| Compound | Symmetry | experiment | Method | Result |
|---|---|---|---|---|
| Mg3Sc4Ti | P4/mmm | - | r2SCAN | ρ 2.745 g/cm3; mean nearest-neighbour distance 3.123 angstrom; a-axis lattice constant 3.227 angstrom; cell length c 17.46 angstrom; average distance from the Ti site to its 12 nearest neighbors 3.086 angstrom |
| Ti6MoWGe4 | C2/m | - | r2SCAN | ρ 7.659 g/cm3; mean nearest-neighbour distance 2.680 angstrom; a-axis lattice constant 8.463 angstrom; lattice parameter b 6.993 angstrom; cell length c 6.629 angstrom; angle β between the conventional lattice vectors a and c 108.6 degrees |
| LuCu4Au | F-43m | a = 7.051 Å (polycrystal, 295 K, powder X-ray diffraction) | r2SCAN | ρ 12.13 g/cm3; mean nearest-neighbour distance 2.610 angstrom; a-axis lattice constant 6.999 angstrom; average distance from the Cu site to its 6 nearest neighbors 2.475 angstrom |
| Hf2Ta2CN3 | Pmmm | - | r2SCAN | ρ 14.23 g/cm3; mean nearest-neighbour distance 2.209 angstrom; a-axis lattice constant 3.163 angstrom; lattice parameter b 4.489 angstrom; cell length c 6.353 angstrom; average distance from the Ta site to its 6 nearest neighbors 2.244 angstrom |